First-principles data

formula, symmetry, theory, remark, result, expt.
wurtzite InSb, "P63mc, #186", BLYP, without LO-TO splitting, highest zone-center phonon frequency 154 cm-1, "InSb (zincblende, F-43m): highest zone-centre phonon 179.6 cm⁻¹ (300 K, polarized micro-Raman)"
BiGaSe2Te, "R3m, #160", r²SCAN+D3(BJ), -, mean electron effective mass 0.24 m_e, -